YN (Fm-3m): calculated and measured properties

### Density
| source | value | notes |
|---|---|---|
| expt. | 5.89 g/cm³ | X-ray density |
| DFT (LDA) | 6.144 g/cm³ | calculated |

### Volume
| source | value | notes |
|---|---|---|
| expt. | 14.65 Å³/atom | diffraction |
| expt. | 14.50 Å³/atom | diffraction |
| DFT (LDA) | 13.91 Å³/atom | calculated |
| SevenNet-0 (machine-learned potential) | 14.89 Å³/atom | calculated |

### Lattice constant a
| source | value | notes |
|---|---|---|
| expt. | 4.894 Å | B1 |
| expt. | 4.877 Å | NaCl type, 296 K |
| expt. | 4.894 Å | powder |
| DFT (LDA) | 4.81 Å | calculated |